DFT results

magnesium zinc oxide MgZnO$_2$ (space group P4/mmm), under uniaxial strain of -3% in the [110] direction by DFT-PBE => computed minimum direct band gap 2.628 eV [measured: MgZnO2 (alloy, P63mc): band gap = 4.5 eV (film)]
Mn2Sb (space group P4/nmm), no spin by WC (remark: doubtful: it includes the strain energy of another functional's geometry) => E − E$_{FM}$ (FM-initialized reference) -9.67 meV per Mn atom
lithium bismuth zirconium selenide LiBiZr$_2$Se$_6$ (space group Pmm2), under an applied pressure of 0.5 GPa by DFT-PBEsol => distance from Bi to its farthest first-shell neighbor 2.891 Å, volume change -1.146 %
SnGeO4 (space group P-3m1) by rVV10 => unit cell dimension a 3.114 Å, lattice parameter c 8.991 Å, density 5.617 g cm⁻³, ⟨d$_{NN}$⟩ 2.060 Å, shortest Sn nearest-neighbour distance 2.098 Å, distance from Sn to its farthest first-shell neighbor 2.098 Å
Cr-Mn-Zn-Al compound CrMnZnAl$_9$ (space group P-6m2) by SevenNet-0 (machine-learned potential) => lowest optical-branch frequency at the BZ center (negative for an imaginary mode) -44.65 cm-1
GeSb$_2$Se$_4$, isolated sheet by DFT (LDA) (remark: doubtful) => VBM depth below vacuum 4.9 eV
L12 NiAu$_3$ (space group Pm-3m), under an applied pressure of 2 GPa by PET-OMat-S (machine-learned potential) => lowest optical-branch frequency at the BZ center (negative for an imaginary mode) 81.82 cm-1
MgCd2ZnSe4 (space group Cm) by DFT-r2SCAN => volume 27 Å³/atom
scandium barium copper oxide ScBa$_2$Cu$_3$O$_7$ (space group Pmmm) by MACE-MPA-0 (machine-learned potential) (remark: without LO-TO splitting) => highest optical phonon frequency at Γ 617 cm-1
sarcopside-type Ni3P2O8 (space group P21/c), +3% uniaxial strain along [010] by LAK => maximum local spin moment 1.742 μ_B
Hg7SeSTe5 (space group Cm), biaxially strained by +0.75% in the (001) plane by Stillinger-Weber (force field) => volume 32 Å³/atom
rubidium silicofluoride (Rb$_2$SiF$_6$) (space group Fm-3m), under uniaxial strain of +0.5% in the [111] direction by DFT-PBEsol => E(ε) − E(0) 0.022 meV/atom, σ (uniaxial, tension positive) 0.155 GPa
Si$_3$GeO$_8$ (space group Pmmm), under uniaxial strain of +0.5% in the [100] direction by GLLB-SC => hole effective mass m$_h$* harmonically averaged over directions 1.687 m_e
indium sodium silver oxide InNa$_2$AgO$_2$ (space group I4mm) by MACE-MPA-0+D3(BJ) (machine-learned potential) => E$_f$ -0.9 eV/atom
sodium gold chloride NaAuCl$_2$ (space group P4/mmm), in the NaAgCl$_2$ lattice by DFT-r2SCAN => ⟨d$_{NN}$⟩ 2.773 Å, mean distance between the gold site and the 6 closest atoms 2.777 Å
Ni-Zn-Al compound Ni$_5$Zn$_2$Al$_3$ (space group P4/mmm) by PET-OMat-S (machine-learned potential) => E$_f$ -0.5 eV/atom